Calculated properties

DFT (r2SCAN) predicts that Ba6Ge5N2 (#59) has a magnetic moment of 0.00 μB per atom.
DFT (r2SCAN) gives CdAlAsSe (#160) a magnetic moment of 0.00 μB per atom.
DFT (r2SCAN) gives the (100) surface of anatase TiO2 (I41/amd) a surface energy σ of 0.77 J m⁻². Experimentally, TiO2 (anatase, I41/amd) has a mean surface energy of 0.7 J/m².
DFT (r2SCAN) gives Tl2SeO4(001) surface (#62) a surface energy σ of 0.12 J m⁻².
PBE0 gives Ca3La2Ag3TiF18 (#1) a computed energy band gap of 4.21 eV.
DFT (r2SCAN) predicts that GaRuO4 (#13) has a maximum local magnetic moment of 1.41 μ_B, a saturation magnetic polarisation J_s of 0.00 T and a min(E_non-FM) − E_FM of -58 meV per magnetic atom.
r2SCAN+rVV10 gives a neutral Te vacancy defect in defect chalcopyrite CdGa2Te4 (Te-rich limit) a formation energy E_f of 2.41 eV.
DFT (r2SCAN) predicts that Y2Ge2O7 (#12) has a magnetic moment of 0.00 μB per atom.
hybrid DFT (HSE06) predicts that KErTe2 (#166) (remark: 4f levels left out) has a computed energy band gap of 1.95 eV.
DFT (r2SCAN) gives Cu3AsS4 (P-43m) a volumetric mass density of 4.50 g/cm^3, a formation energy ΔE_cp relative to the most competing phases of 37 meV per atom, a cohesion energy of 3.57 eV atom⁻¹ and a D(E_F) of 0.24 per eV per atom. When Cu3AsS4 (enargite, Pmn21) is measured, the density is 4.45 g/cm³ (specific gravity).
r2SCAN+rVV10 gives Cu4MnTe4 (#164) a maximum local magnetic moment of 4.34 μ_B, a saturation magnetic polarisation J_s of 0.00 T, an unsigned degree of spin polarisation at E_F of 0.00 % and a min(E_non-FM) − E_FM of -4 meV per magnetic atom.
DFT (r2SCAN) gives NiAg40Au15 (P1) a magnetic moment of 0.00 μB per atom.
DFT (r2SCAN) gives GdPd2In (#225) a rigidity modulus of 27 GPa and a Young's modulus of 75 GPa.
HSEsol predicts that ZnBeTe2 (#115) has a computed lowest direct bandgap of 2.68 eV, a computed band gap including spin-orbit coupling of 2.08 eV, a volumetric mass density of 5.51 g/cm^3 and a formation energy ΔE_cp relative to the most competing phases of 22 meV per atom.
r2SCAN+rVV10, against HSE06's band edges gives N replacing S in α-As4S4 a photon energy ħω_max at the maximum of the defect emission band of 1.43 eV and a classical carrier capture barrier ΔE_b of 3.52 eV.
DFT (r2SCAN) gives Sr2As2O7(110) surface (#12) a semilocal electron affinity χ = E_vac − E_C of 1.85 eV and an ionization energy (IE) calculated with a semilocal XC functional of 6.17 eV.
DFT (r2SCAN) predicts that BeCdSn2As4 (#82) has a magnetic moment of 0.00 μB per atom.
DFT (r2SCAN) gives Ti3Co2Ga3 (#123) a ΔE_f of -0.40 eV atom⁻¹.
DFT (r2SCAN) gives HfGeO4(100) surface (#141) a semilocal electron affinity χ = E_vac − E_C of 3.16 eV and an ionization energy (IE) calculated with a semilocal XC functional of 8.25 eV.
DFT (r2SCAN) predicts that Sc2Ru5AlSi2(110) surface (#127) has a r2SCAN E_ad(H2O) of -1.05 eV, a r2SCAN E_ad(NH3) of -1.17 eV and a H2O adsorption energy minus NH3 adsorption energy with the r2SCAN meta-GGA functional of 0.118 eV.
r2SCAN+rVV10 predicts that CuInI4 (#82) has a volume per atom of 37.5 Å^3/atom.
DFT (r2SCAN) predicts that YMgCu4 (F-43m) has a rigidity modulus of 50 GPa and a Young's modulus of 128 GPa.
HSE06, as a correction to r2SCAN+rVV10 gives the (110) surface of GaCrTeO6 (P42nm) an ionization energy (HSE06) of 8.21 eV and a HSE06 electron affinity of 4.72 eV.
G0W0 with the Wannier-Mott model (from r2SCAN) predicts that ordered Ge0.125Si0.875 (#215) (remark: with the binding by the Wannier-Mott model) has a computed optical bandgap at the G0W0/BSE level of 1.09 eV and a lowest G₀W₀-BSE excitation energy at Q = 0 of 1.09 eV.
r2SCANh gives BaMg7Zn4O12 (P3m1) a volume per atom of 10.4 Å^3/atom.
DFT (r2SCAN) predicts that LiNb2O4 (Pnnm) has a volumetric mass density of 5.44 g/cm^3, a formation energy ΔE_cp relative to the most competing phases of 103 meV per atom, a cohesion energy of 6.27 eV atom⁻¹ and a D(E_F) of 0.46 per eV per atom.
r2SCANh gives CdZn7Ta8O28 (#5) a computed energy band gap of 4.71 eV.
DFT (r2SCAN) predicts that GePN3(010) surface (#9) has an ionization potential of 5.30 eV.
r2SCAN+rVV10 predicts that BaNi2Sn2 (#12) has a magnetic moment of 0.00 μB per atom.
DFT-LDA gives ZrPdSb (#62) (compare: mixture) a DFT-LDA atomic volume of 18.76 Å^3/atom and a LDA-calculated formation enthalpy ΔH_f at 0 K of -0.813 eV atom⁻¹. In experiments on it, the volume is 19.17 Å³/atom (diffraction).
hybrid DFT (HSE06) predicts that Si2BP (#29) has a computed energy band gap of 0.42 eV.
DFT (r2SCAN) predicts that the (111) surface of Ta2NbRh3 (Pmma) has a vacuum work function of 4.21 eV.